First-principles data

Q: What does PET-OMat-S (machine-learned potential) give for GaInPSb (R3m, no. 160) (uniaxially strained by +1.2% along [0001])?
A: The average volume per atom is 28.5 Å³ per atom.

Task: estimate the r2SCAN+SOC result for OsSi4P4 (P1) (remark: doubtful: it includes the strain energy of another functional's geometry).
Answer: heat of formation -0.37 eV per atom

Task: estimate the B3LYP result for InGa5N6 (P3m1).
Answer: calculated minimum direct energy gap 2.398 eV

Q: What does HSE give for Pd2NbP2 (P-3m1, no. 164) (remark: doubtful: it includes the strain energy of another functional's geometry)?
A: The heat of formation is -0.66 eV per atom.

Task: estimate the GGA-PBEsol result for BiRhSe (P2_13, no. 198) (at 10 gigapascals).
Answer: lowest ω_opt(Γ) (< 0 if imaginary) 79.70 1/cm

Task: estimate the r2SCAN-L result for pentacopper silicide (P-62m, no. 189).
Answer: heat of formation -0.01 eV per atom

Q: What does GGA-PBEsol give for beta-TaNO (under biaxial strain of +1% in the (001) plane)?
A: The average volume per atom is 10.7 Å³ per atom.
In the lab, unstrained TaNO (P21/c) shows a volume of 10.66 Å³/atom (diffraction).

Q: What does HSE12 give for delta′-NbN (P63/mmc) (-0.8% uniaxial strain along [0001]) (remark: without LO-TO splitting)?
A: The highest-frequency Γ mode without LO–TO splitting is 716 1/cm.